[r2SCAN+U, Reuss's bound at 300 K] LiNiPO4 in Pnma: bulk modulus at 300 K (Reuss average, r2SCAN+U) = 102.9 GPa [measured: bulk modulus = 94 GPa (powder, synchrotron XRD in a diamond anvil cell to 39.7 GPa)]
[r2SCAN+U, Reuss's bound at 300 K] Gd₂Cu(SO₄)₂(TeO₃)₂ in P-1: bulk modulus at 300 K (Reuss average, r2SCAN+U) = 48.8 GPa